With PBEsol, we obtain for Pt2Si [I4/mmm, tetragonal] a minimum optical phonon frequency ω_min at the Γ point (imaginary modes negative) of 137.6 1/cm.
With HSEsol, we obtain for ScBi2FeO6 [R3, rhombohedral] (remark: not the ground state; doubtful: the step to a band edge, which was taken from another method's bands, may not hold here) a computed band gap of 3.4 eV.
Calculations on karrooite (MgTi2O5) [Cmcm, orthorhombic] (ε_biax = +0.5% in the (001) plane) with GFN1-xTB (tight binding) yield a strain energy of 0.419 meV atom⁻¹ and a mean in-plane stress (negative in compression) of 1.337 GPa.
Calculations on Ge7Si [P3m1, trigonal] with r²SCAN yield a minimum optical phonon frequency ω_min at the Γ point (imaginary modes negative) of 54.13 1/cm.
Calculations on GeSi3C4 [Cm, monoclinic] with PBE yield a cell volume per atom of 11 Å3/atom.
Calculations on BaPbSn2O6 [P4/mmm] with PBE yield a cell volume per atom of 14 Å3/atom.
Calculations on LaYSc2O6 [P-3m1, trigonal] (ε_biax = +2% in the (10-10) plane) with PBE yield a cell volume per atom of 15 Å3/atom.
With PBEsol, we obtain for SrZn2N2 [P2/m] (-1.6% uniaxial strain along [100]) a computed band gap of 0.0 eV. As measured, unstrained SrZn2N2 (P-3m1) has a band gap of 1.6 eV (powder).
With WC, we obtain for Fe6PtGe [P4/mmm, tetragonal] (uniaxial [001] strain of -2.4%) a total magnetic moment per atom of 1.8 μB per atom.
With AM05, we obtain for HfTaSi2 [Pmmm, orthorhombic] a near-Fermi-level density of states (DOS, window half-width ≈ 0.2 eV) of 0.493 states/eV per atom and an avg. Fermi velocity vF of 6.021 10⁵ m/s.
With PET-OMat-S (machine-learned potential), we obtain for Al4ZrC4 [P-3m1, trigonal] a cell volume per atom of 12 Å3/atom.
Calculations on IrSn2 [Fm-3m, cubic] with PBE yield a near-Fermi-level density of states (DOS, window half-width ≈ 0.2 eV) of 0.441 states/eV per atom and an avg. Fermi velocity vF of 7.488 10⁵ m/s.
With r²SCAN+D4, we obtain for a sheet of InSb3Te6 a computed minimum direct band gap of 0.862 eV.
With TPSS, we obtain for Pb2TiSnO6 [Amm2, orthorhombic] (remark: doubtful: the cell's symmetry or starting geometry may have kept it from a lower structure) an effective mass of electrons of 0.35 m_0.
With r²SCAN, we obtain for InMnO2 [Pna21, orthorhombic] a maximum local spin moment of 4.440 Bohr magnetons.
Calculations on cubic Na2S (ε_biax = +1.6% in the (001) plane) with r²SCAN yield a strain energy of 2.115 meV atom⁻¹ and a mean in-plane stress (negative in compression) of 1.043 GPa.